Computed values

PBE+D3(BJ) run on Mo2Se3Te [Pmn21] finished: unit cell dimension a = 3.327 Å, b-axis length = 13.07 Å, c = 5.751 Å
GGA-PBEsol run on 1T'-TaTe2 finished: unit cell dimension a = 14.58 Å, b-axis length = 3.593 Å, c = 9.305 Å, density = 9.533 g/cm3, mean nearest-neighbour distance = 2.727 Å, cell angle beta (conventional cell) = 110.8 deg; vs measured: a = 14.76, b = 3.63, c = 9.32 Å (X-ray diffraction at room temperature, on the paper's own axes), density 9.4 g/cm³ (monoclinic, 298 K)
GGA-PBE run on La2FeAlO6 [R-3] (remark: not the ground state) finished: unit cell dimension a = 5.537 Å, c = 13.37 Å, density = 6.410 g/cm3, mean nearest-neighbour distance = 2.036 Å, smallest interatomic separation = 1.924 Å
PBE+D3(BJ) run on WMoS2Se2 [P-6m2] finished: unit cell dimension a = 3.214 Å, c = 12.42 Å